AgMo2O2(PO4)(P2O7) (P21/c): theory against experiment

### Volume
| source | value | notes |
|---|---|---|
| r2SCAN+U | 13.18 Å³/atom | calculated |
| lab | 13.10 Å³/atom | diffraction |